DFT results

GaIn2P2As [Immm], at 15 GPa by DFT (PBEsol) => volume 17.3 Å³ per atom
TiSn4SSe9 [P3m1] by rVV10 => volume 26.0 Å³ per atom
Ge6Si5C3 [Cm] by r2SCAN meta-GGA => volume 16.6 Å³ per atom
corundum-type Ta2Mg4O9 [P-3c1], P-3c1 order with 67% unlike pairs by DFT (PBEsol) => volume 10.9 Å³ per atom; vs lab value: Ta2Mg4O9 (P-3c1): volume = 10.82 Å³/atom (diffraction)
TiNi [P31m], +2% uniaxial strain along [0001] by PET-OMat-S (machine-learned potential) => volume 13.6 Å³ per atom; vs lab value: unstrained TiNi (P21/m): volume = 13.68 Å³/atom (diffraction)
Mn4N [Pm-3m] by HSE06 hybrid DFT (remark: doubtful) => volume 13.5 Å³ per atom; vs lab value: volume = 11.57 Å³/atom (diffraction)
chalcopyrite MgSiAs2 [I-42d] by SCAN => volume 23.3 Å³ per atom
NbTaS8 [P422] by r2SCAN meta-GGA => volume 18.8 Å³ per atom
Ta2Co6B [Fm-3m], spins ferromagnetic by DFT-LDA (remark: doubtful) => volume 10.7 Å³ per atom
In2AlPdRh2Zr3 [Amm2], +2% biaxial strain in the (001) plane by PET-OMAD-S (machine-learned potential) => volume 18.5 Å³ per atom
C15 Ni2Sc, -2% uniaxial strain along [001] by r²SCAN+rVV10 => volume 13.2 Å³ per atom; vs lab value: unstrained Ni2Sc (Fd-3m): volume = 13.84 Å³/atom (diffraction)
ZnNiFe2C [P4/mmm] by PET-OMat-S (machine-learned potential) => volume 10.6 Å³ per atom
Co5CuTi6 [Cmmm] by DFT (PBEsol) => volume 12.9 Å³ per atom
C8H12 [C2/c], at 6 GPa by r²SCAN+D3(BJ) => volume 6.3 Å³ per atom; vs lab value: C8H12 (C2/c) at ambient pressure: volume = 8.51 Å³/atom (103 K, diffraction)
FePbTeO6 [P312] by r2SCAN meta-GGA => volume 13.4 Å³ per atom
Hg2TlRbSb2 [P-3m1] by vdW-DF2 => volume 39.7 Å³ per atom
C8H9BrN2O3 [P-1] by r²SCAN+D3(BJ) => volume 10.5 Å³ per atom; vs lab value: volume = 10.96 Å³/atom (298 K, diffraction)
MgCu5S3Te3 [P3m1] by DFT (PBEsol) => volume 20.9 Å³ per atom
CuRu2Hf [P4/mmm], at 8 GPa by r2SCAN meta-GGA => volume 14.1 Å³ per atom
TiRu4W3 [I4/mmm] by r²SCAN+rVV10+SOC => volume 14.7 Å³ per atom
Al3BN2Sb2 [Pm] by rVV10 => volume 17.4 Å³ per atom
Cu5Si [P-62m] by DFT-LDA => volume 11.1 Å³ per atom
RuScNa2O6 [P4/mmm], P4/mmm order with 33% unlike pairs by r2SCAN meta-GGA => volume 12.3 Å³ per atom
Mo2InCsO8 [P-3m1] by DFT (PBEsol) => volume 19.8 Å³ per atom